DFT results

PBEsol+SOC predicts that Na2NiO2 (P-3m1) has a net magnetic moment μ of 0.26 Bohr magnetons per atom.
LAK gives V3CrW2 (#38) (remark: doubtful: it includes the strain energy of another functional's geometry) a formation energy referenced to the I4/mmm phases of V2W and Cr2W of -24.29 meV/atom.
PET-MAD-S 1.6 (machine-learned potential) gives VPdAl2 (P4/mmm) a G_VRH of 69.56 GPa, a Hill-averaged Young's modulus of 180.4 GPa, an elastic constant C11 of 226.9 GPa, an elastic constant C12 of 105.7 GPa, an elastic constant C13 of 123.4 GPa and an elastic constant C33 of 178.0 GPa.
HSE06 gives RbBaSb (P4/nmm) a computed smallest valence-to-conduction band gap at the same k-point of 1.586 eV.
PBEsol predicts that NbAu2 (P6/mmm) has a cell volume per atom of 16.8 Å3/atom. In experiments on NbAu2 (P6/mmm), the volume is 16.89 Å³/atom (diffraction).
r2SCAN gives TaNb2Sb3 (#44) (pressurized to 6 GPa) (remark: without LO-TO splitting) a highest phonon wavenumber at q = 0 (without LO–TO splitting) of 254 cm⁻¹.
PET-OMat-S (machine-learned potential) gives Cd6S5Se (P31m) a lowest zone-centre optic mode frequency (negative when imaginary) of 41.84 cm⁻¹, a lattice thermal conductivity at 300 K, averaged over x, y and z of 9.871 W m⁻¹ K⁻¹, a κ_lat ⊥ c at 300 K of 9.339 W m⁻¹ K⁻¹, a phonon thermal conductivity along the c-axis at 300 K of 10.94 W m⁻¹ K⁻¹ and an average lattice thermal conductivity of the isotopically pure crystal at 300 K of 10.15 W m⁻¹ K⁻¹.
r²SCANh predicts that SrVF6 (R-3m) has a computed bandgap of 2.26 eV.
PET-MAD-S 1.6 (machine-learned potential) predicts that Ca2N2Se (C2/c) has a bulk modulus K of 50 GPa.
HSE06 gives SrAgZnGe2 (I-4m2) a lowest zone-centre optic mode frequency (negative when imaginary) of 57.03 cm⁻¹.
HSE06+D3 predicts that IBrCl2 (#2) (pressurized to 4 GPa) has a unit cell dimension a of 5.170 angstrom, a b of 5.450 angstrom, a cell parameter along the c axis of 8.177 angstrom, a mass density of 4.320 g/cm³, an average nearest-neighbour interatomic distance of 2.448 angstrom and a minimum distance from Br to its nearest neighbors of 2.462 angstrom.
Tersoff (force field) predicts that Si7C (#115) ((110)-plane biaxial strain: -1.6%) has a cell volume per atom of 16.9 Å3/atom.
HSEsol predicts that MoAl (#227) has a density of states within about 0.2 eV of the Fermi energy of 0.173 states/eV per atom.
B1WC gives InGaAl2P4 (I-4) a cell volume per atom of 21.2 Å3/atom.
PBEsol+DMFT gives TaNiGa (F-43m) a largest long-lived d-shell local moment in the paramagnetic state of 0.000 μB and a largest instantaneous d-shell magnetic moment of 1.052 μB.
PET-OMAD-S (machine-learned potential) gives NaSbN2 (#166) a bulk modulus K of 104 GPa.